First-principles data

HSE06 run on orthorhombic BaNbO2N (Pmma) finished: theoretical bandgap energy = 1.13 eV; vs lab value: BaNbO2N (alloy, Pm-3m): band gap = 1.8 eV (optical absorption edge)